Simulation summary

## 6H-SiC (P6₃mc), +1% (112̄0) biaxial strain
WC results
theoretical energy band gap: 1.84 eV
measured: unstrained SiC (6H, P63mc): band gap = 3.0 eV (UV-Vis-NIR transmission)

## TaNi2Si2 (I4/mmm), on the lattice of HfNi2Si2
r²SCAN results
bulk resistivity at room temperature: 28.7 μΩ cm

## SnP₃ (Pmm2)
GGA-PBEsol results
density of states within about 0.2 eV of the Fermi energy: 0.375 states/eV per atom

## Lu₃Ag₂Al (P3̄m1), fixed Y₃Ag₂Al cell
DFT-LDA results
density of states within about 0.2 eV of the Fermi energy: 0.723 states/eV per atom

## Mn3HgTe4 (P1)
r²SCAN results
remark: doubtful
average electron effective mass: 0.63 m₀

## AuPN₂ (I4̄2d)
r²SCAN results
theoretical energy band gap: 0.81 eV

## MgZrAuAg (F-43m)
r²SCAN results
enthalpy of formation: -0.41 eV per atom

## SrCo₂As₂ (I4/mmm)
GGA-PBEsol results
total magnetic moment per atom: 0.15 μB per atom